| formula | symmetry | case | functional | remark | result | expt. |
|---|---|---|---|---|---|---|
| SnCdS2 | No. 6 | fixed SnGeS2 cell | r2SCAN+rVV10 | - | calculated minimum vertical band gap 1.049 eV | - |
| VHfNbC3 | No. 164 | - | PBEsol | - | volume per atom 10.6 Å^3/atom | - |
| hexagonal MoP | - | applied [0001]–[11-20] shear of +4.5% | HSE12s | - | calculated energy band gap 0.00 eV | unstrained MoP (P-6m2): band gap 0 eV (a metal, no gap) |
| Pt2NiCuAl2 | No. 160 | - | PET-OMat-S (machine-learned potential) | without LO-TO splitting | maximum zone-center phonon frequency (no LO-TO splitting) 313 cm⁻¹ | - |
| HfTaSi | Ima2 | on the lattice of HfZrSi | PBEsol | without LO-TO splitting | maximum zone-center phonon frequency (no LO-TO splitting) 346 cm⁻¹ | - |
| Cu2MgSiS2Te2 | Fmm2 | - | PBEsol | - | E_f -0.44 eV atom⁻¹ | - |
| CsCl-type PtAl | - | - | HSE06 | - | volume per atom 14.4 Å^3/atom | - |
| FeCd2Ag | No. 123 | biaxially strained by +1% in the (001) plane | PBEsol+DMFT | - | largest long-lived d-shell local moment in the paramagnetic state 2.265 μ_B; instantaneous d-shell moment (maximum over sites) 2.512 μ_B | - |
| Cd6Hg2Se5Te3 | P3m1 | - | r²SCAN | - | min. optical phonon freq. at Γ (imag. as negative) 13.60 cm⁻¹ | - |
| Be4ZrTi | No. 71 | biaxially strained by +1% in the (001) plane | PET-MAD-S 1.6 (machine-learned potential) | - | volume per atom 12.8 Å^3/atom | - |
| MgGeTe2 | No. 166 | - | PET-OMat-S (machine-learned potential) | - | volume per atom 27.1 Å^3/atom | - |
| Al4NP2Sb | No. 115 | biaxially strained by -0.8% in the (110) plane | HSE06 | - | lattice strain perpendicular to the (110) planes 0.635 % | - |
| IrGe2 | Pnnm | - | r2SCAN+rVV10 | - | volume per atom 17.0 Å^3/atom | - |
| LiC2HO2 | P-1 | -1.5% uniaxial strain along [100] | PBEsol | - | ε(0) 4.7 | - |
| Cd4Hg2STe5 | No. 156 | biaxially strained by +2% in the (0001) plane, cell otherwise fixed | r²SCAN | - | E(ε) − E(0) 7.466 meV per atom; average in-plane normal stress (+ tensile, − compressive) 1.716 GPa | - |
| Ba2Ru2RhAuB4 | No. 21 | - | PET-OMat-S (machine-learned potential) | - | volume per atom 18.3 Å^3/atom | - |